First-principles data

formula & symmetry & case & theory & remark & result & experimental value \\
\hline
ZnSnO2 & P21/m & - & rev-vdW-DF2 & - & mean distance from the Zn site to its 4 nearest neighbours 2.042 Å & - \\
TiMn5Sn2 & Amm2 & +3% biaxial strain in the (100) plane, other dimensions held & PBE & doubtful & net magnetic moment 1.26 μB per atom & - \\
TiSiO$_4$ & F$\bar{4}$3m, No. 216 & - & PBEsol & - & theoretical smallest direct gap 4.326 eV & - \\
CdTe & - & - & r²SCAN & - & formation energy -0.56 eV per atom & formation enthalpy -92.5 kJ/mol (single crystal, 298 K) \\
Na$_6$PBi & R$\bar{3}$m, No. 166 & +3.6% biaxial strain parallel to (0001), zero out-of-plane strain & PBEsol & - & energy relative to the unstrained cell 9.663 meV/atom; mean in-plane stress, positive in tension 1.859 GPa & - \\
WTe$_2$ & - & two-dimensional structure, both in-plane lattice constants changed by +1.6% & LAK & - & electron affinity 3.84 eV & - \\
Dy$_2$IrNi & Fm$\bar{3}$m, No. 225 & +0.5% axial strain in the [001] direction & PBEsol & doubtful: the cells may be in different spin or electronic states, so their differences needn't come from the stated change & density of states within about 0.2 eV of the Fermi level 3.194 states/eV per atom; mean Fermi velocity 1.059 10⁵ m/s; spin polarisation near the Fermi level -85.54 %; energy relative to the unstrained cell -29.80 meV/atom; uniaxial stress, positive in tension -0.407 GPa & - \\
moncheite (PtTe$_2$) & - & - & rev-vdW-DF2 & - & volume 26.3 Å³ per atom & volume 24.43 Å³/atom (diffraction) \\
HfGe$_3$Si$_2$N$_8$ & C2, No. 5 & - & PET-MAD-S 1.6 (machine-learned potential) & - & volume 11.2 Å³ per atom & - \\
LiZnPO$_4$ & I$\bar{4}$, No. 82 & +2% axial strain in the [001] direction & PBEsol & - & hole mass (harmonic mean over directions) 2.715 m_e; energy relative to the unstrained cell 0.590 meV/atom; uniaxial stress, positive in tension 0.886 GPa & - \\
fluorite-type CuAl$_2$ & - & - & PET-MAD-S 1.6 (machine-learned potential) & - & volume 15.9 Å³ per atom & CuAl2 (I4/mcm): volume 14.96 Å³/atom (diffraction) \\
K$_5$SnAs$_3$ & P2$_1$/c, No. 14 & +1% isotropic strain within the (001) plane & PBEsol & - & mean electron effective mass 0.13 electron masses & - \\
RuWCrN$_3$ & P3m1, No. 156 & - & r²SCAN & - & density of states within about 0.2 eV of the Fermi level 0.552 states/eV per atom & - \\
TiPdAlAs & Pmn2$_1$, No. 31 & +1.6% strain along [010], no Poisson relaxation & PBE & - & mean distance to the nearest neighbour 2.558 Å; shortest distance from As to its first shell of neighbours 2.568 Å; longest distance from As to its first shell of neighbours 2.870 Å & - \\
TiTaC$_2$ & P4/mmm, No. 123 & - & revPBE & - & density of states within about 0.2 eV of the Fermi level 0.301 states/eV per atom; mean Fermi velocity 6.753 10⁵ m/s; shear modulus (Hill average) 215.2 GPa; Young's modulus (Hill average) 516.1 GPa; elastic constant C11 562.8 GPa; elastic constant C12 178.8 GPa & - \\
KLiBi2O6 & R32 & -1% uniaxial strain along [1-100] & HSE06@PBE & - & theoretical smallest direct gap 0.892 eV & - \\